Calculated properties

Formula  Space group  System  Functional  Remark  Result  experiment
half-Heusler HfPtGe  F-43m  -  DFT (PBE)  doubtful: it includes the strain energy of another functional's geometry  formation energy -1.0 eV per atom  -
sodium hexafluoroantimonate (NaSbF₆)  #225  ε_[111] = +3%, uniaxial  DFT (PBEsol)  -  lowest optical phonon at the zone centre (negative if imaginary) -33.70 cm⁻¹  -
NaCl-type tin arsenide  -  ε_[001] = -1%, uniaxial  SevenNet-0 (machine-learned potential)  -  energy relative to the unstrained cell 0.998 meV/atom; uniaxial stress, positive in tension -1.307 GPa  -
calcium metagermanate (CaGeO₃)  #167  -  DFT (PBEsol)  -  bulk modulus 74 GPa  CaGeO3 (orthorhombic perovskite, Pnma): bulk modulus = 194 GPa (single crystal, high-pressure single-crystal X-ray diffraction)
AlB2-type scandium diboride  -  -1.6% (101̄0) biaxial strain  DFT (PBEsol)  -  volume 10 Å³ per atom  unstrained ScB2 (P6/mmm): volume = 10.08 Å³/atom (diffraction)
VNb2N3  P-6m2  on the lattice of TaNb2N3  DFT-LDA  doubtful  density of states within about 0.2 eV of the Fermi level 0.143 states/eV per atom  -
BaAl₄  #69  -  DFT (PBEsol)  doubtful: the k-mesh, or the interpolation on it, may be too coarse  lattice constant a 6.361 Å; lattice constant b 6.400 Å  -
ordered Hf₀.₂₅Zr₀.₂₅Ti₀.₅N  #123  -  TPSS  -  density of states within about 0.2 eV of the Fermi level 0.409 states/eV per atom  -
TiAgAl₂  #123  -  PET-OMAD-S (machine-learned potential)  -  lowest optical phonon at the zone centre (negative if imaginary) 139.7 cm⁻¹  -
B₂AsSb  #160  +3% (112̄0) biaxial strain  DFT (PBEsol)  -  lattice constant a 3.618 Å; lattice constant c 17.93 Å; density 5.457 g/cm³; mean distance to the nearest neighbour 2.149 Å; shortest distance from B to its first shell of neighbours 2.103 Å; longest distance from B to its first shell of neighbours 2.339 Å  -
fluorite-type vanadium dihydride  -  -  r2SCAN meta-GGA  -  electron-phonon coupling constant λ 0.357; electrons' mean free path at 300 K 5.031 nm  -
TaAu₃  #225  -  DFT (PBEsol)  -  volume 17 Å³ per atom  -
CsCl-type ruthenium monosilicide  #221  -  DFT (PBEsol)  -  lattice constant a 2.911 Å; density 8.698 g/cm³; mean distance to the nearest neighbour 2.521 Å; mean distance from Ru to its 8 nearest neighbours 2.521 Å  a = 2.9 Å (α, CsCl type), density = 8.5 g/cm³ (β, B2)
K₄HI₃  #221  -  DFT (PBEsol)  -  mean electronic relative permittivity 2.923; long-wavelength refractive index (mean over directions) 1.710; birefringence (extraordinary less ordinary index) 0.000  -
body-centered cubic lithium  -  -1.6% (001) biaxial strain  r2SCAN meta-GGA  -  resistivity at 300 K 10 μΩ cm  unstrained Li (Im-3m): resistivity = 8.55 μΩ cm (DC)
boron nitride (BN)  #42  -  rev-vdW-DF2  -  lattice constant a 2.514 Å; lattice constant b 6.597 Å; lattice constant c 4.348 Å; density 2.286 g/cm³; mean distance to the nearest neighbour 1.450 Å  BN (cubic, F-43m): density = 3.49 g/cm³ (polycrystal, compact pressed at 2440 C, no residual graphitic BN, water immersion)